DFT results

With PBE+D3, we obtain for ordered InSe0.75S0.25 (space group R3m) ((0001)-plane biaxial strain: -0.8%) a theoretical direct gap E_g,dir of 0.353 eV.

Calculations on rutile FeF2 (space group P42/mnm) (+1% uniaxial strain along [001]) with PBE yield a theoretical direct gap E_g,dir of 0.421 eV.

Calculations on K3SbTe4 (space group R3c) with HSE06@PBE yield a theoretical direct gap E_g,dir of 1.052 eV.

With PBE, we obtain for AgLaTa2O7 (space group P4/mmm) a theoretical direct gap E_g,dir of 2.003 eV.

Calculations on zinc-blende hafnium carbide with HSE06 yield a theoretical direct gap E_g,dir of 0.973 eV.

With WC, we obtain for PbZrO3 (space group Pm-3m) (at 5 GPa) a theoretical direct gap E_g,dir of 2.353 eV.

With r2SCAN, we obtain for sodalite-type magnesium oxide a theoretical direct gap E_g,dir of 3.377 eV. Measurements on MgO (magnesia, Fm-3m) find a band gap of 7.8 eV.

With GW (G0W0@PBE), we obtain for ordered Sn0.5Ge0.5O2 (space group Cmmm) ((001)-plane biaxial strain: +2%) a theoretical direct gap E_g,dir of 2.372 eV.

Calculations on Ca2AlTaO6 (space group I4/m) (-3% [100] uniaxial strain) with GW (G0W0@PBEsol) yield a theoretical direct gap E_g,dir of 6.014 eV.

Calculations on PbSiP2 (space group P3m1) with PBE yield a theoretical direct gap E_g,dir of 0.906 eV.

With HSE06@PBE, we obtain for Ga4Al3As7 (space group Cm) (Cm atomic arrangement with 48% mixed pairs) a theoretical direct gap E_g,dir of 1.812 eV.

Calculations on LaLuAl2O6 (space group I-42m) with r2SCAN+rVV10 yield a theoretical direct gap E_g,dir of 4.371 eV.

With PBE+D3(BJ), we obtain for rock-salt SrSe (space group Fm-3m) (+2.4% uniaxial strain along [001]) a theoretical direct gap E_g,dir of 2.747 eV. Experimentally, unstrained SrSe (NaCl structure, Fm-3m) has a smallest direct gap of 4.47 eV (2 K, at X).

With GW (G0W0@PBE), we obtain for calcium zirconate (space group P3m1) ((0001) biaxial strain, ε_∥ = +2%, ε_⊥ = 0) a theoretical direct gap E_g,dir of 5.335 eV.

With HSE06, we obtain for zinc-blende copper(I) chloride (-1% [001] uniaxial strain) a theoretical direct gap E_g,dir of 2.435 eV. When unstrained CuCl (F-43m) is measured, the band gap is 3.4 eV.

Calculations on ordered InP0.25As0.75 (space group P-4m2) with HSE06 yield a theoretical direct gap E_g,dir of 0.431 eV.

With PBEsol, we obtain for ordered InAl0.5Ga0.5O3 (space group R3) a theoretical direct gap E_g,dir of 2.323 eV.

Calculations on cubic rubidium sulfide with PBE0 yield a theoretical direct gap E_g,dir of 4.327 eV.

Calculations on AlIn2Ga3N6 (space group Cm) (+1% [100] uniaxial strain) with HSE06@PBE yield a theoretical direct gap E_g,dir of 2.016 eV.

Calculations on Mg2TiSiO6 (space group R3) (-3% uniaxial strain along [1-100]) with rSCAN yield a theoretical direct gap E_g,dir of 3.854 eV.

Calculations on ZnAl6SiN8 (space group Pm) ((010)-plane biaxial strain: +1.5%) with HSE06@PBE yield a theoretical direct gap E_g,dir of 4.938 eV.

Calculations on Na6SbBi (space group P-6m2) (+2% uniaxial strain along [0001], other dimensions held) with PBE0 yield a theoretical direct gap E_g,dir of 1.122 eV.

With revTPSS, we obtain for Sr2ZrSnO6 (space group Pmm2) a theoretical direct gap E_g,dir of 2.915 eV.

Calculations on 4H-silicon carbide ((0001) biaxial strain, ε_∥ = +2.4%, ε_⊥ = 0) with GW (G0W0@PBE) yield a theoretical direct gap E_g,dir of 4.190 eV. When unstrained SiC (cubic, F-43m) is measured, the smallest direct gap is 6.0 eV (300 K).